Calculated properties

Calculations on alpha-Sr₂VO₄ in #139 ((100) in-plane biaxial strain of +2.4%) with PBEsol+DMFT yield a maximum long-time d-shell magnetic moment in the paramagnetic phase of 0.716 μ_B, a max. instantaneous d moment of 1.580 μ_B and a mass enhancement factor of 2.170.

Calculations on Ca₂HgI₄ in #166 with DFT-LDA yield a minimum optical phonon frequency ω_min at the Γ point (imaginary modes negative) of 22.18 1/cm.

Calculations on Zr₄RhCu in #65 with DFT-LDA yield a V/N of 18 Å3/atom.

Calculations on TiCu₂Ga in #123 with r2SCAN meta-GGA yield a D_calc of 7.441 g/cm3, a mean nearest-neighbour distance of 2.675 Å, an a-axis lattice constant of 3.817 Å, a c-axis lattice parameter of 3.748 Å and a smallest separation between any copper atom and another atom of 2.675 Å.

Calculations on WN2 in P-6m2 (+1.2% biaxial strain in the (10-10) plane) with DFT (PBEsol) yield a static dielectric constant κ of 14.

With DFT (PBEsol), we obtain for TlMgGaCl₆ in #149 a bulk elastic modulus of 23 GPa.

Calculations on HfScCu in #129 with MACE-MPA-0 (machine-learned potential) yield a V/N of 19 Å3/atom.

Calculations on AuInTe2 in I-42d with HSE06 hybrid DFT yield a ΔH_f of -0.3 eV per atom.

Calculations on orthorhombic ZnGeN₂ in #33 ((001) in-plane biaxial strain of +2.25%) with DFT (PBEsol) (remark: without LO-TO splitting) yield a highest phonon wavenumber at q = 0 (without LO–TO splitting) of 741 1/cm. As measured, unstrained ZnGeN2 (Pna21) has a highest zone-centre phonon of 785.9 cm⁻¹ (single crystal, polarized micro-Raman).

Calculations on Mg₃MnO₄ in #221 with HSE06 hybrid DFT yield a calculated band gap of 3.6 eV.

Calculations on KCuSe in #63 with DFT (PBEsol) yield a minimum optical phonon frequency ω_min at the Γ point (imaginary modes negative) of 32.72 1/cm, an average electronic part of the relative permittivity of 3.985 and a direction-averaged n(0) of 1.996.

With PBEsol+DMFT, we obtain for Y₂NiZnSi₂ in #25 (at a pressure of 2.5 GPa) a calculated band gap of 0.0 eV.

With BEEF-vdW, we obtain for PbSi2CGe2 in Imm2 a ΔH_f of 0.4 eV per atom.

Calculations on Mg₄ZnS₂Te₃ in #160 with r2SCAN meta-GGA yield a minimum optical phonon frequency ω_min at the Γ point (imaginary modes negative) of 30.27 1/cm.

With DD-r2SCANH, we obtain for YGaAl₂N₄ in #25 (uniaxially strained by +1.2% along [010]) a calculated band gap of 3.6 eV.

Calculations on La₂GaAl₂Sn in #38 with DFT (PBEsol) yield an electronic density of states near the Fermi level (within about 0.4 eV) of 0.518 states/eV per atom and a highest Γ-point phonon frequency of the simulation cell of 359.6 1/cm.

With DFT (PBEsol), we obtain for Ga₂Se₂Te in #109 ((110) in-plane biaxial strain of -4.5%) (remark: without LO-TO splitting) a highest phonon wavenumber at q = 0 (without LO–TO splitting) of 296 1/cm.

Calculations on La₂PtPdP₂ in #187 with DFT (PBEsol) yield a bulk elastic modulus of 120 GPa.

Calculations on ordered GeSe₀.₅Te₀.₅ in #160 with DFT-LDA (remark: without LO-TO splitting) yield a highest phonon wavenumber at q = 0 (without LO–TO splitting) of 207 1/cm.

Calculations on Sr₂PtZn in #123 with r2SCAN meta-GGA yield an ab-plane electron-phonon resistivity at 300 K of 23.35 uOhm cm, a c-axis ρ_e-ph at 300 K of 18.55 uOhm cm, a λ of 0.437 and an electron mean free path at 300 K of 7.353 nm.

Calculations on Cd₂Fe₃Si in #166 ((0001) in-plane biaxial strain of +0.8%) with r2SCAN meta-GGA yield a net magnetization of 1.3 μB/atom.

Calculations on ordered Mg₀.₅Cd₀.₅Se in #160 with PBEsol on HSE06 bands + SOC yield a direction-averaged μ_e at 300 K of 419.3 cm²/(V s), a μ_e in the basal plane at 300 K of 424.2 cm²/(V s), an electron mobility along the c axis at 300 K of 409.5 cm²/(V s), an electron mobility parallel to the applied stress at 300 K of 409.5 cm²/(V s), an average μ_e perpendicular to the stress direction at T = 300 K of 424.2 cm²/(V s) and a Tr(μ_h)/3 at T = 300 K of 37.28 cm²/(V s).

Calculations on Pb₆SSe₅ in #12 ((100) in-plane biaxial strain of -0.5%) with r2SCAN meta-GGA (remark: without LO-TO splitting) yield a highest phonon wavenumber at q = 0 (without LO–TO splitting) of 167 1/cm.

With HISS, we obtain for NbV₂In in #123 a calculated band gap of 0.0 eV.